Crystal, Symmetry, Theory, Remark, Highest phonon wavenumber at q = 0 (without LO–TO splitting) [cm-1], experiment
Co₃Ir₂, C2/m, DFT-r2SCAN, without LO-TO splitting, 233, -
Sc₆Al₂N, Fm-3m, DFT-r2SCAN, without LO-TO splitting, 477, -
LiI, Fm-3m, vdW-DF2, without LO-TO splitting, 66, "LiI (Fm-3m): highest zone-centre phonon = 144 cm⁻¹ (film, far-infrared transmission)"
cubic Laves phase YCo2, Fd-3m, DFT-r2SCAN, without LO-TO splitting, 248, -